Relaxed structures from a DFT study of interstitial P in Bi2Te3 (R-3m)

They can include metastable forms and reference structures, such as a clean host or a free molecule. Learned potentials proposed many of the starting structures, and made any amorphous part.

A periodic cell (Bi20PTe30, atomic moments summing to 0.6 μB), relaxed in r2SCAN+rVV10 with forces of up to 0.22 eV/Å left:
51
Lattice="-10.9873 3.8061 0 -2.1975 6.3435 -10.4599 -2.1975 -8.8809 -10.4599" pbc="T T T"
Te -4.412 -2.544 -20.893
Bi -8.842 0.003 -18.873
Bi -13.197 -0.014 -18.838
Te -6.592 -1.274 -17.184
Te -11.035 -1.327 -17.125
Te -13.172 2.483 -17.057
Te -8.804 2.48 -17.067
Te -8.072 -3.197 -14.779
Te -13.181 5.151 -14.271
Te -13.322 -2.475 -14.199
Te -4.286 -2.521 -14.192
Te -6.598 1.267 -14.245
P -9.87 -1.695 -14.102
Te -10.962 1.379 -14.146
Bi -11.081 -3.667 -12.53
Bi -4.389 0.025 -12.506
Bi -6.63 3.81 -12.525
Bi -11.021 3.906 -12.493
Bi -13.21 7.681 -12.537
Bi -6.437 -3.85 -12.364
Bi -13.156 0.047 -12.415
Bi -8.801 0.083 -12.361
Te -8.818 -5.033 -10.451
Te -6.565 -1.342 -10.466
Te -4.413 2.54 -10.485
Te -6.666 6.339 -10.453
Te -4.322 -5.127 -10.368
Te -2.205 -1.247 -10.413
Te -8.83 2.611 -10.405
Te -11.055 6.405 -10.447
Te -10.94 -1.213 -10.347
Bi -6.653 1.214 -8.483
Bi -8.881 5.072 -8.463
Bi -4.433 5.062 -8.467
Bi -4.398 -2.562 -8.352
Bi -2.247 1.28 -8.366
Bi -2.133 -6.331 -8.335
Bi -8.785 -2.552 -8.335
Bi -11.005 1.293 -8.34
Te -6.692 3.673 -6.796
Te -4.466 -0.024 -6.657
Te -2.281 3.803 -6.651
Te -2.216 -3.847 -6.592
Te -8.808 -0.017 -6.623
Te -11.053 3.824 -6.609
Te -6.604 -1.192 -3.793
Te -2.23 -1.223 -3.814
Te -8.795 2.67 -3.806
Te -4.356 2.521 -3.736
Bi -2.239 1.235 -2.004
Bi -6.64 1.331 -2.036

A periodic cell (Bi20PTe30, charge -1), relaxed in r2SCAN+rVV10:
51
Lattice="-10.9873 3.8061 0 -2.1975 6.3435 -10.4599 -2.1975 -8.8809 -10.4599" pbc="T T T"
Bi -13.136 -0.094 -18.908
Bi -8.782 0.022 -18.892
Te -13.211 2.372 -17.262
Te -6.647 -1.394 -17.212
Te -10.972 -1.288 -17.135
Te -13.152 -2.46 -14.255
Te -8.784 -2.474 -14.287
Te -4.379 -2.453 -14.294
Te -10.983 1.348 -14.318
Te -6.59 1.319 -14.241
Te -13.059 5.104 -14.139
Bi -8.812 0.039 -12.557
Bi -13.18 0.068 -12.559
Bi -6.588 -3.752 -12.543
Bi -10.978 -3.719 -12.484
Bi -4.385 0.035 -12.469
Bi -10.922 3.809 -12.479
Bi -6.605 3.837 -12.513
Bi -13.128 7.649 -12.517
Te -13.183 10.038 -10.56
Te -8.778 -5.045 -10.487
Te -4.401 -4.984 -10.458
Te -11.029 -1.233 -10.458
Te -6.656 -1.226 -10.535
Te -4.395 2.522 -10.486
Te -13.163 2.576 -10.485
Te -8.767 2.578 -10.453
Te -10.935 6.316 -10.506
Te -6.564 6.395 -10.488
Bi -2.256 -6.555 -8.683
Bi -8.817 -2.512 -8.408
Bi -4.371 -2.45 -8.371
Bi -6.66 1.262 -8.435
Bi -2.2 1.317 -8.445
Bi -4.45 5.015 -8.423
Bi -8.734 5.082 -8.448
Bi -11.196 1.385 -8.184
Te -6.596 -3.811 -6.661
Te -4.461 0.102 -6.697
Te -6.613 3.741 -6.658
Te -2.208 3.788 -6.68
Te -10.924 3.952 -6.656
P -2.383 -2.599 -6.566
Te -8.829 -0.018 -6.63
Te -1.832 -4.973 -6.308
Te -6.545 -1.207 -3.825
Te -2.146 -1.162 -3.797
Te -8.749 2.619 -3.821
Te -4.341 2.608 -3.814
Bi -6.567 1.312 -2.103
Bi -2.167 1.299 -2.031

A periodic cell (Bi20PTe30, charge -1), relaxed in r2SCAN+rVV10 with forces of up to 0.22 eV/Å left:
51
Lattice="-10.9873 3.8061 0 -2.1975 6.3435 -10.4599 -2.1975 -8.8809 -10.4599" pbc="T T T"
Bi -8.769 -0.106 -18.955
Bi -13.263 -0.055 -18.902
Te -11.023 -1.289 -17.161
Te -6.613 -1.306 -17.161
Te -13.259 2.451 -17.221
Te -13.16 -2.483 -14.296
Te -8.797 -2.464 -14.282
Te -4.408 -2.477 -14.331
Te -6.628 1.336 -14.345
Te -11.002 1.356 -14.318
Te -13.18 5.133 -14.275
Te -8.694 5.09 -14.143
Bi -13.211 0.047 -12.579
Bi -4.436 0.025 -12.592
Bi -8.812 0.058 -12.573
Bi -10.988 -3.785 -12.511
Bi -6.61 -3.724 -12.529
Bi -11.012 3.831 -12.494
Bi -6.553 3.775 -12.503
Bi -13.231 7.614 -12.487
Te -8.808 -5.19 -10.59
Te -2.305 -1.226 -10.581
Te -2.207 -8.845 -10.491
Te -4.417 -5.055 -10.52
Te -6.657 -1.26 -10.532
Te -11.035 -1.187 -10.478
Te -8.802 2.553 -10.489
Te -10.987 6.327 -10.481
Te -6.559 6.293 -10.507
Te -4.437 2.526 -10.447
Bi -8.901 -2.769 -8.715
Bi -2.242 -6.325 -8.451
Bi -2.287 1.261 -8.451
Bi -4.388 5.041 -8.454
Bi -4.467 -2.497 -8.433
Bi -11.055 1.335 -8.414
Bi -8.816 5.104 -8.432
Bi -6.975 1.324 -8.099
Te -6.647 -3.976 -6.824
Te -2.272 -3.811 -6.69
Te -4.399 -0.027 -6.66
Te -2.235 3.737 -6.672
Te -11.082 3.892 -6.713
Te -6.565 3.923 -6.625
P -9.19 1.218 -6.504
Te -8.296 -1.104 -6.425
Te -4.381 2.581 -3.855
Te -2.158 -1.244 -3.82
Te -8.764 2.619 -3.781
Bi -6.556 1.282 -2.062
Bi -2.207 1.299 -2.12

A periodic cell (Bi20PTe30, charge -1), relaxed in r2SCAN+rVV10 with forces of up to 0.12 eV/Å left:
51
Lattice="-10.9873 3.8061 0 -2.1975 6.3435 -10.4599 -2.1975 -8.8809 -10.4599" pbc="T T T"
Te -15.323 1.247 -20.894
Bi -13.147 -0.03 -18.863
Bi -8.748 0.017 -18.871
Te -13.198 2.508 -17.162
Te -6.575 -1.327 -17.105
Te -10.909 -1.034 -16.975
Te -8.75 -2.556 -14.358
Te -6.631 1.394 -14.378
Te -4.37 -2.515 -14.336
Te -11.007 1.364 -14.319
Te -13.206 5.165 -14.348
Te -13.154 -2.4 -14.105
Bi -10.907 -3.82 -12.552
Bi -6.593 -3.802 -12.6
Bi -8.801 0.104 -12.577
Bi -4.436 0.058 -12.634
Bi -11.006 3.865 -12.599
Bi -6.658 3.859 -12.603
Bi -13.202 0.091 -12.486
Bi -13.118 7.622 -12.52
Te -10.985 -1.423 -10.635
Te -2.269 -1.213 -10.621
Te -8.866 2.451 -10.62
Te -4.521 2.602 -10.642
Te -8.725 -5.098 -10.464
Te -4.383 -5.03 -10.46
Te -6.616 -1.246 -10.536
Te -10.981 6.386 -10.523
Te -6.595 6.282 -10.308
Bi -11.102 1.004 -8.652
Bi -2.349 1.267 -8.639
Bi -8.795 -2.551 -8.482
Bi -4.432 -2.506 -8.471
Bi -6.642 1.27 -8.514
Bi -2.22 -6.379 -8.436
Bi -4.346 5.042 -8.387
P -11.163 3.596 -8.1
Bi -8.796 5.139 -7.886
Te -8.891 0.017 -6.78
Te -6.609 -3.76 -6.71
Te -2.267 -3.812 -6.699
Te -4.453 0.003 -6.741
Te -2.118 3.633 -6.702
Te -6.448 3.654 -6.611
Te -10.738 4.239 -5.769
Te -6.623 -1.187 -3.907
Te -2.198 -1.17 -3.792
Te -8.644 2.449 -3.797
Te -4.3 2.527 -3.766
Bi -6.563 1.229 -2.026
Bi -2.222 1.235 -1.943

A periodic cell (Bi20PTe30, charge +1), relaxed in r2SCAN+rVV10 with forces of up to 0.13 eV/Å left:
51
Lattice="-10.9873 3.8061 0 -2.1975 6.3435 -10.4599 -2.1975 -8.8809 -10.4599" pbc="T T T"
Bi -8.75 -0.026 -18.873
Bi -13.057 0.052 -18.895
Te -10.94 -1.282 -17.101
Te -6.587 -1.291 -17.091
Te -8.83 2.487 -17.119
Te -13.155 2.563 -17.129
Te -4.201 -4.694 -16.832
Te -8.752 -2.47 -14.27
Te -4.337 -2.412 -14.262
Te -10.954 1.363 -14.302
Te -6.584 1.359 -14.306
Te -13.173 5.166 -14.279
Te -13.138 -2.483 -14.237
Bi -4.417 0.069 -12.553
Bi -6.627 3.851 -12.555
Bi -10.937 -3.803 -12.53
Bi -6.552 -3.751 -12.543
Bi -13.128 0.056 -12.533
Bi -8.777 0.062 -12.539
Bi -11.007 3.854 -12.543
Bi -13.186 7.639 -12.484
Te -2.239 -1.346 -10.574
Te -4.363 -5.095 -10.5
Te -8.721 -5.037 -10.455
Te -6.602 -1.233 -10.502
Te -8.824 2.573 -10.474
Te -13.139 -5.062 -10.438
Te -10.979 -1.2 -10.431
Te -4.439 2.602 -10.441
Te -11.005 6.344 -10.395
Te -6.529 6.324 -10.418
Bi -2.449 1.047 -8.637
Bi -4.486 -2.648 -8.456
Bi -11.048 1.209 -8.513
Bi -2.193 -6.348 -8.395
Bi -8.774 -2.517 -8.415
Bi -6.686 1.266 -8.436
Bi -8.746 5.115 -8.396
Bi -4.345 5.077 -8.35
Te -2.247 -3.818 -6.683
Te -4.542 -0.166 -6.747
Te -8.875 0.017 -6.684
Te -10.895 3.8 -6.578
Te -6.584 3.758 -6.649
P -1.889 1.661 -6.062
Te -6.593 -1.188 -3.817
Te -2.169 -1.238 -3.77
Te -8.74 2.599 -3.763
Te -4.354 2.593 -3.781
Bi -6.582 1.271 -2.025
Bi -2.15 1.302 -2.026

A periodic cell (Bi20PTe30, charge +1, atomic moments summing to 1.2 μB), relaxed in r2SCAN+rVV10 with forces of up to 0.13 eV/Å left:
51
Lattice="-10.9873 3.8061 0 -2.1975 6.3435 -10.4599 -2.1975 -8.8809 -10.4599" pbc="T T T"
Bi -8.779 -0.02 -18.859
Bi -13.107 0.053 -18.885
Te -11.002 -1.31 -17.122
Te -6.62 -1.275 -17.128
Te -8.813 2.493 -17.114
Te -13.161 2.558 -17.142
Te -4.393 -4.529 -16.916
Te -13.174 -2.469 -14.26
Te -8.764 -2.487 -14.277
Te -10.962 1.335 -14.266
Te -6.56 1.33 -14.273
Te -13.158 5.134 -14.267
Te -4.349 -2.383 -14.191
Bi -10.941 -3.82 -12.515
Bi -6.579 -3.738 -12.518
Bi -8.775 0.029 -12.533
Bi -13.134 0.055 -12.501
Bi -4.382 0.077 -12.493
Bi -6.59 3.819 -12.539
Bi -10.969 3.861 -12.532
Bi -13.187 7.646 -12.523
Te -13.175 -5.065 -10.466
Te -4.39 -5.07 -10.479
Te -8.772 -5.046 -10.486
Te -10.968 -1.307 -10.509
Te -6.575 -1.233 -10.467
Te -13.179 2.497 -10.5
Te -8.788 2.54 -10.476
Te -6.599 6.361 -10.451
Te -4.391 2.59 -10.419
Te -10.998 6.351 -10.437
Bi -2.235 1.042 -8.574
Bi -10.95 1.125 -8.466
Bi -4.488 5.097 -8.465
Bi -2.198 -6.35 -8.416
Bi -4.433 -2.617 -8.41
Bi -8.753 -2.534 -8.418
Bi -6.61 1.261 -8.411
Bi -8.796 5.05 -8.421
Te -10.983 3.633 -6.781
Te -2.209 -3.849 -6.671
Te -4.426 -0.099 -6.72
Te -8.8 -0.048 -6.66
Te -6.615 3.776 -6.651
P -1.823 1.989 -5.875
Te -6.562 -1.22 -3.829
Te -2.176 -1.213 -3.789
Te -8.772 2.569 -3.83
Te -4.387 2.61 -3.759
Bi -6.624 1.287 -2.106
Bi -2.189 1.292 -1.992

A periodic cell (Bi20PTe30, atomic moments summing to 0.6 μB), relaxed in r2SCAN+rVV10 with forces of up to 0.21 eV/Å left:
51
Lattice="-10.9873 3.8061 0 -2.1975 6.3435 -10.4599 -2.1975 -8.8809 -10.4599" pbc="T T T"
Bi -13.223 -0.126 -19.023
Bi -8.861 -0.022 -18.936
Te -11.042 -1.333 -17.187
Te -6.755 -1.297 -17.172
Te -12.549 2.05 -16.977
P -3.497 -0.384 -16.353
Te -13.18 -2.463 -14.278
Te -8.801 -2.474 -14.272
Te -4.333 -2.516 -14.208
Te -6.533 1.287 -14.246
Te -13.11 5.137 -14.235
Te -10.879 1.274 -14.088
Bi -10.985 -3.77 -12.553
Bi -6.595 -3.821 -12.546
Bi -4.328 0.042 -12.498
Bi -10.912 3.817 -12.476
Bi -6.551 3.811 -12.542
Bi -13.129 7.674 -12.485
Bi -13.167 -0.031 -12.431
Bi -8.737 -0.028 -12.441
Te -2.232 -8.828 -10.455
Te -8.846 -5.083 -10.529
Te -4.474 -5.042 -10.512
Te -10.983 6.325 -10.485
Te -6.603 6.343 -10.494
Te -10.962 -1.302 -10.407
Te -6.537 -1.249 -10.446
Te -8.729 2.526 -10.441
Te -4.37 2.544 -10.448
Te -13.133 2.554 -10.443
Bi -8.674 -2.516 -8.432
Bi -4.376 -2.511 -8.43
Bi -6.558 1.248 -8.388
Bi -2.194 1.246 -8.384
Bi -10.949 1.262 -8.424
Bi -8.771 5.024 -8.409
Bi -4.417 5.061 -8.441
Bi -2.309 -6.325 -8.341
Te -6.517 -3.863 -6.689
Te -2.239 -3.736 -6.697
Te -2.225 3.799 -6.68
Te -8.782 -0.065 -6.644
Te -4.381 -0.045 -6.634
Te -10.983 3.765 -6.648
Te -6.605 3.766 -6.649
Te -6.541 -1.251 -3.823
Te -2.145 -1.221 -3.803
Te -8.767 2.589 -3.824
Te -4.378 2.592 -3.842
Bi -6.58 1.286 -2.087
Bi -2.197 1.301 -2.076

A periodic cell (Bi20PTe30, atomic moments summing to 0.7 μB), relaxed in r2SCAN+rVV10:
51
Lattice="-10.9873 3.8061 0 -2.1975 6.3435 -10.4599 -2.1975 -8.8809 -10.4599" pbc="T T T"
Bi -13.163 0.005 -18.869
Bi -8.758 0.002 -18.88
Te -10.985 -1.338 -17.14
Te -6.581 -1.304 -17.105
Te -13.195 2.528 -17.142
Te -10.998 1.319 -14.362
Te -6.653 1.36 -14.37
Te -13.096 -2.538 -14.317
Te -8.745 -2.518 -14.333
Te -4.385 -2.477 -14.349
Te -13.21 5.185 -14.333
Bi -6.567 -3.758 -12.564
Bi -13.198 0.012 -12.636
Bi -8.825 0.022 -12.594
Bi -4.447 0.071 -12.624
Bi -11.047 3.843 -12.623
Bi -6.747 3.805 -12.598
Bi -10.898 -3.794 -12.516
Bi -13.175 7.628 -12.467
Te -11.028 -1.309 -10.565
Te -2.293 -1.229 -10.61
Te -8.861 2.471 -10.57
Te -4.494 2.602 -10.598
Te -13.138 -5.063 -10.454
Te -4.388 -5.032 -10.471
Te -6.628 -1.228 -10.533
Te -10.982 6.371 -10.532
Te -8.737 -5.065 -10.45
Te -6.402 6.375 -10.411
Bi -11.079 1.25 -8.724
Bi -2.332 1.331 -8.569
Bi -4.441 -2.509 -8.462
Bi -6.651 1.264 -8.459
Bi -8.693 5.134 -8.514
Bi -2.203 -6.309 -8.414
Bi -8.796 -2.489 -8.434
Bi -4.331 5.072 -8.358
P -11.04 3.849 -7.789
Te -8.92 0.056 -6.778
Te -6.636 -3.776 -6.695
Te -2.251 -3.768 -6.735
Te -4.451 0.011 -6.717
Te -6.613 3.762 -6.692
Te -2.143 3.709 -6.646
Te -10.849 3.274 -5.463
Te -6.63 -1.153 -3.863
Te -4.319 2.58 -3.793
Te -2.342 -1.219 -3.718
Te -8.512 2.488 -3.632
Bi -2.119 1.357 -2.047
Bi -6.424 1.256 -1.926

A periodic cell (Bi20PTe30, charge +3), relaxed in r2SCAN+rVV10 with forces of up to 0.31 eV/Å left:
51
Lattice="-10.9873 3.8061 0 -2.1975 6.3435 -10.4599 -2.1975 -8.8809 -10.4599" pbc="T T T"
Bi -13.143 -0.035 -18.775
Bi -8.759 -0.033 -18.791
Te -10.991 -1.345 -17.078
Te -6.553 -1.324 -17.095
Te -13.176 2.513 -17.104
Te -8.805 2.487 -17.088
Te -8.735 -2.452 -14.299
Te -4.373 -2.499 -14.299
Te -10.984 1.341 -14.299
Te -6.553 1.359 -14.302
Te -13.17 5.084 -14.341
Te -13.143 -2.48 -14.228
Te -8.797 5.159 -14.158
Bi -6.576 -3.781 -12.553
Bi -4.415 0.008 -12.604
Bi -8.761 0.079 -12.608
Bi -13.233 7.512 -12.613
Bi -13.199 0.043 -12.505
Bi -11.043 3.792 -12.521
Bi -6.563 3.842 -12.484
Bi -10.9 -3.536 -12.416
Te -13.126 -5.06 -10.48
Te -4.39 -5.087 -10.462
Te -6.582 -1.309 -10.533
Te -10.967 -1.23 -10.48
Te -8.824 2.572 -10.506
Te -4.338 2.565 -10.514
Te -8.769 -5.024 -10.381
Te -2.217 -1.269 -10.418
Te -11.031 6.345 -10.407
Te -6.565 6.328 -10.419
Bi -6.613 1.174 -8.733
Bi -8.896 5.081 -8.466
Bi -4.195 5.126 -8.452
Bi -2.168 -6.344 -8.421
Bi -8.754 -2.681 -8.432
Bi -4.411 -2.622 -8.447
Bi -11.062 1.396 -8.375
Bi -2.261 1.272 -8.334
Te -6.587 3.725 -6.804
Te -2.214 -3.823 -6.673
Te -4.521 -0.066 -6.717
Te -8.698 0.092 -6.686
Te -11.037 3.806 -6.612
Te -2.198 3.773 -6.608
P -6.891 1.573 -5.304
Te -2.174 -1.224 -3.821
Te -4.466 2.532 -3.751
Te -8.684 2.64 -3.746
Bi -2.129 1.237 -2.022
Bi -6.554 1.234 -1.804

A periodic cell (Bi20PTe30, charge +3), relaxed in r2SCAN+rVV10 with forces of up to 0.10 eV/Å left:
51
Lattice="-10.9873 3.8061 0 -2.1975 6.3435 -10.4599 -2.1975 -8.8809 -10.4599" pbc="T T T"
Bi -13.229 -0.044 -18.918
Bi -8.682 -0.007 -18.85
Te -10.977 -1.393 -17.259
Te -6.611 -1.326 -17.052
Te -13.207 2.418 -17.086
Te -8.773 2.446 -17.081
Te -13.008 -2.49 -14.266
Te -10.951 1.327 -14.309
Te -6.596 1.28 -14.322
Te -13.201 5.134 -14.33
Te -8.901 -2.604 -14.24
Te -4.346 -2.522 -14.247
Bi -8.8 0.047 -12.556
Bi -6.631 3.813 -12.633
Bi -10.979 3.855 -12.627
Bi -6.518 -3.894 -12.532
Bi -4.422 0.009 -12.534
Bi -13.299 7.579 -12.543
Bi -13.124 0.167 -12.424
Bi -10.94 -3.794 -12.195
Te -8.8 2.477 -10.571
Te -6.544 6.341 -10.553
Te -4.348 -5.088 -10.513
Te -6.598 -1.312 -10.476
Te -13.181 2.54 -10.505
Te -11.019 6.355 -10.533
Te -8.742 -5.118 -10.43
Te -10.978 -1.246 -10.376
Te -4.429 2.514 -10.45
Te -2.25 6.3 -10.422
Bi -8.82 5.029 -8.7
Bi -6.648 1.104 -8.499
Bi -4.378 -2.591 -8.442
Bi -10.97 1.171 -8.399
Bi -2.276 1.352 -8.43
Bi -2.177 -6.404 -8.33
Bi -8.784 -2.612 -8.324
Bi -4.441 5.086 -8.307
Te -2.203 -3.871 -6.652
Te -4.43 -0.049 -6.72
Te -6.744 3.687 -6.721
Te -10.91 3.823 -6.715
Te -8.823 -0.092 -6.643
Te -2.239 3.763 -6.649
P -8.887 5.015 -5.175
Te -2.193 -1.269 -3.908
Te -6.563 -1.181 -3.87
Te -4.334 2.55 -3.851
Te -8.801 2.652 -3.713
Bi -2.14 1.189 -2.196
Bi -6.493 1.279 -2.028

A periodic cell (Bi20PTe30, charge +2, atomic moments summing to 0.6 μB), relaxed in r2SCAN+rVV10 with forces of up to 0.18 eV/Å left:
51
Lattice="-10.9873 3.8061 0 -2.1975 6.3435 -10.4599 -2.1975 -8.8809 -10.4599" pbc="T T T"
Bi -13.318 -0.056 -18.933
Bi -8.664 -0.002 -18.905
Te -10.924 -1.339 -17.179
Te -6.581 -1.295 -17.07
Te -13.21 2.432 -17.081
Te -8.792 2.468 -17.102
Te -10.946 1.286 -14.259
Te -13.206 5.096 -14.292
Te -13.131 -2.479 -14.192
Te -4.383 -2.522 -14.215
Te -6.58 1.311 -14.243
Te -8.742 -2.481 -14.131
Bi -11.018 3.801 -12.585
Bi -13.274 7.58 -12.558
Bi -6.503 -3.901 -12.469
Bi -4.401 0.019 -12.48
Bi -13.147 0.052 -12.485
Bi -8.754 0.069 -12.463
Bi -6.597 3.844 -12.548
Bi -10.967 -3.792 -12.333
Te -8.818 2.526 -10.5
Te -4.458 2.533 -10.451
Te -11.05 6.343 -10.483
Te -6.57 6.35 -10.473
Te -8.78 -5.114 -10.412
Te -4.345 -5.087 -10.435
Te -10.976 -1.275 -10.427
Te -6.612 -1.283 -10.41
Te -2.212 -1.274 -10.45
Te -2.216 6.318 -10.403
Bi -8.916 4.955 -8.734
Bi -6.657 1.052 -8.515
Bi -4.379 -2.582 -8.386
Bi -11.04 1.211 -8.374
Bi -2.294 1.24 -8.41
Bi -4.401 5.132 -8.37
Bi -2.143 -6.369 -8.339
Bi -8.821 -2.619 -8.333
Te -4.471 -0.044 -6.664
Te -11.023 3.772 -6.739
Te -6.674 3.777 -6.7
Te -2.223 -3.858 -6.616
Te -8.838 -0.064 -6.637
Te -2.26 3.747 -6.644
P -8.307 5.312 -5.506
Te -2.191 -1.222 -3.858
Te -6.598 -1.229 -3.819
Te -4.391 2.562 -3.812
Te -8.808 2.56 -3.704
Bi -2.207 1.263 -2.13
Bi -6.615 1.26 -2.036

A periodic cell (Bi20PTe30, charge +2, atomic moments summing to 0.6 μB), relaxed in r2SCAN+rVV10 with forces of up to 0.16 eV/Å left:
51
Lattice="-10.9873 3.8061 0 -2.1975 6.3435 -10.4599 -2.1975 -8.8809 -10.4599" pbc="T T T"
Bi -8.794 -0.006 -18.878
Bi -13.2 0.008 -18.829
Te -6.611 -1.292 -17.161
Te -11.028 -1.298 -17.119
Te -13.208 2.483 -17.061
Te -8.806 2.476 -17.088
P -6.851 -4.105 -15.038
Te -13.163 -2.478 -14.268
Te -8.809 -2.489 -14.277
Te -13.158 5.131 -14.269
Te -8.808 5.101 -14.265
Te -4.372 -2.447 -14.16
Te -10.923 1.292 -14.23
Te -6.557 1.327 -14.243
Bi -11.008 -3.836 -12.52
Bi -13.106 0.001 -12.492
Bi -4.338 0.126 -12.479
Bi -11.008 3.821 -12.505
Bi -6.585 3.854 -12.538
Bi -13.209 7.649 -12.525
Bi -8.741 0.147 -12.384
Bi -6.445 -3.614 -12.164
Te -8.798 -5.066 -10.477
Te -4.362 -5.097 -10.464
Te -10.959 -1.267 -10.457
Te -8.79 2.526 -10.477
Te -11.027 6.346 -10.451
Te -6.619 6.366 -10.47
Te -2.195 -1.277 -10.435
Te -6.565 -1.206 -10.363
Te -4.423 2.55 -10.449
Bi -4.422 5.081 -8.475
Bi -10.992 1.242 -8.392
Bi -2.226 1.203 -8.404
Bi -8.845 5.136 -8.389
Bi -2.145 -6.345 -8.342
Bi -8.789 -2.574 -8.348
Bi -4.37 -2.582 -8.338
Bi -6.618 1.251 -8.348
Te -2.244 3.744 -6.684
Te -11.015 3.771 -6.657
Te -6.61 3.808 -6.663
Te -2.197 -3.861 -6.601
Te -8.818 -0.055 -6.626
Te -4.437 -0.091 -6.633
Te -4.495 2.271 -4.027
Te -2.179 -1.209 -3.82
Te -8.816 2.569 -3.825
Bi -2.171 1.284 -2.058
Bi -6.7 1.242 -2.042
Te -0.032 0.032 -0.043

A periodic cell (Bi20PTe30, charge +1), relaxed in r2SCAN+rVV10 with forces of up to 0.29 eV/Å left:
51
Lattice="-10.9873 3.8061 0 -2.1975 6.3435 -10.4599 -2.1975 -8.8809 -10.4599" pbc="T T T"
Te -4.422 -2.508 -20.841
Bi -8.885 -0.093 -18.947
Bi -13.218 -0.041 -18.831
Te -6.712 -1.462 -17.198
Te -8.822 2.409 -17.175
Te -11.024 -1.328 -17.094
Te -13.243 2.475 -17.086
P -6.524 2.979 -15.161
Te -6.637 0.599 -14.496
Te -13.161 -2.466 -14.276
Te -10.987 1.324 -14.259
Te -8.84 -2.553 -14.226
Te -4.38 -2.544 -14.249
Te -13.167 5.118 -14.247
Bi -6.359 3.991 -12.569
Bi -11.035 -3.801 -12.498
Bi -6.613 -3.808 -12.494
Bi -13.192 0.03 -12.507
Bi -4.354 -0.048 -12.462
Bi -10.95 3.828 -12.507
Bi -13.118 7.601 -12.507
Bi -8.943 -0.068 -12.444
Te -8.841 -5.083 -10.466
Te -8.778 2.516 -10.453
Te -4.369 2.461 -10.497
Te -6.576 6.329 -10.475
Te -4.412 -5.045 -10.415
Te -11.047 -1.303 -10.428
Te -6.628 -1.285 -10.445
Te -13.173 2.523 -10.449
Te -10.978 6.344 -10.447
Bi -4.454 -2.565 -8.45
Bi -2.291 -6.465 -8.359
Bi -8.839 -2.584 -8.384
Bi -6.574 1.217 -8.389
Bi -2.199 1.236 -8.401
Bi -10.882 1.336 -8.404
Bi -4.425 4.962 -8.447
Bi -8.768 5.066 -8.377
Te -4.406 -0.052 -6.651
Te -8.799 -0.067 -6.649
Te -6.616 3.732 -6.649
Te -2.246 3.732 -6.648
Te -10.969 3.778 -6.645
Te -2.311 -3.826 -6.523
Te -6.548 -1.196 -3.787
Te -2.025 -1.035 -3.768
Te -8.754 2.565 -3.792
Te -4.372 2.583 -3.794
Bi -6.587 1.311 -2.024
Bi -2.152 1.411 -2.02

A periodic cell (Bi20PTe30, atomic moments summing to 0.6 μB), relaxed in r2SCAN+rVV10 with forces of up to 0.25 eV/Å left:
51
Lattice="-10.9873 3.8061 0 -2.1975 6.3435 -10.4599 -2.1975 -8.8809 -10.4599" pbc="T T T"
Bi -8.799 0.007 -18.952
Bi -13.234 0.003 -18.948
Te -11.09 -1.292 -17.294
Te -6.646 -1.312 -17.17
Te -13.159 2.444 -17.109
Te -8.78 2.434 -17.102
P -7.448 -3.463 -15.022
Te -9.395 -2.081 -14.42
Te -13.152 5.093 -14.268
Te -8.781 5.091 -14.272
Te -13.245 -2.497 -14.241
Te -4.214 -2.529 -14.208
Te -10.918 1.299 -14.195
Te -6.544 1.25 -14.241
Bi -6.457 -3.835 -12.56
Bi -11.085 -3.85 -12.506
Bi -4.35 -0.009 -12.481
Bi -10.989 3.824 -12.513
Bi -6.585 3.802 -12.538
Bi -13.209 7.614 -12.525
Bi -13.102 -0.003 -12.441
Bi -8.735 0.094 -12.36
Te -8.806 -5.059 -10.522
Te -6.537 -1.341 -10.454
Te -4.405 2.51 -10.471
Te -11.037 6.33 -10.485
Te -6.634 6.309 -10.486
Te -2.24 6.31 -10.484
Te -4.297 -5.131 -10.403
Te -10.915 -1.284 -10.394
Te -13.156 2.513 -10.42
Te -8.776 2.523 -10.437
Bi -2.183 -6.354 -8.368
Bi -8.779 -2.598 -8.367
Bi -4.376 -2.599 -8.379
Bi -10.982 1.226 -8.373
Bi -6.631 1.184 -8.427
Bi -2.227 1.236 -8.375
Bi -8.852 5.046 -8.446
Bi -4.453 5.015 -8.436
Te -4.432 -0.07 -6.651
Te -6.654 3.728 -6.686
Te -2.248 3.77 -6.681
Te -2.192 -3.887 -6.612
Te -8.795 -0.078 -6.631
Te -11.022 3.766 -6.636
Te -2.2 -1.248 -3.831
Te -4.352 2.463 -3.767
Te -8.792 2.577 -3.823
Bi -2.208 1.222 -2.048
Bi -6.624 1.258 -2.041

A periodic cell (Bi20PTe30, atomic moments summing to 0.6 μB), relaxed in r2SCAN+rVV10 with forces of up to 0.30 eV/Å left:
51
Lattice="-10.9873 3.8061 0 -2.1975 6.3435 -10.4599 -2.1975 -8.8809 -10.4599" pbc="T T T"
Bi -8.797 -0.032 -18.855
Bi -13.216 -0.004 -18.84
Te -11.017 -1.291 -17.102
Te -6.637 -1.291 -17.099
Te -13.235 2.548 -17.139
Te -8.798 -2.463 -14.277
Te -4.408 -2.466 -14.294
Te -6.628 1.348 -14.253
Te -11.011 1.36 -14.269
Te -13.165 -2.467 -14.25
Te -13.154 5.123 -14.2
Te -8.708 5.091 -14.093
Bi -6.611 -3.776 -12.544
Bi -10.962 -3.712 -12.473
Bi -4.414 0.002 -12.533
Bi -13.216 0.055 -12.526
Bi -8.813 0.056 -12.54
Bi -13.148 7.679 -12.481
Bi -10.995 3.793 -12.424
Bi -6.575 3.795 -12.423
Te -8.817 -5.092 -10.498
Te -4.436 -5.06 -10.485
Te -6.673 -1.269 -10.52
Te -2.288 -1.228 -10.493
Te -2.21 -8.85 -10.436
Te -11.054 -1.186 -10.438
Te -8.798 2.523 -10.396
Te -4.374 2.574 -10.434
Te -6.571 6.347 -10.437
Te -10.965 6.375 -10.439
Bi -8.875 -2.659 -8.604
Bi -4.479 -2.549 -8.47
Bi -2.243 -6.327 -8.425
Bi -6.51 1.295 -8.419
Bi -2.212 1.311 -8.432
Bi -8.781 5.089 -8.415
Bi -4.392 5.074 -8.379
Bi -11.094 1.326 -8.25
Te -6.68 -3.853 -6.736
Te -2.384 -3.815 -6.679
Te -4.344 -0.037 -6.687
Te -11.069 3.924 -6.668
Te -6.618 3.752 -6.636
Te -2.218 3.781 -6.63
Te -8.163 -0.539 -6.533
P -10.025 0.903 -5.827
Te -2.172 -1.237 -3.773
Te -8.748 2.625 -3.771
Te -4.373 2.569 -3.822
Bi -2.189 1.291 -2.08
Bi -6.543 1.285 -2.011
